First-principles data

Within DFT-PBE, monoclinic Sn3SiS8 (space group C2) is found to have a volume of 28 Å³/atom.
Within DFT-PBEsol, HgCdTe2 (space group I-42d) is found to have a volume of 34 Å³/atom.
rock-salt NaF was studied in DFT-PBEsol, where its volume equals 12 Å³/atom. When it is measured, the volume is 12.44 Å³/atom (303 K, diffraction).
trigonal ZrNbSn4S6Se6 (space group P3m1) was studied in PBE+D3(BJ), where its volume equals 23 Å³/atom.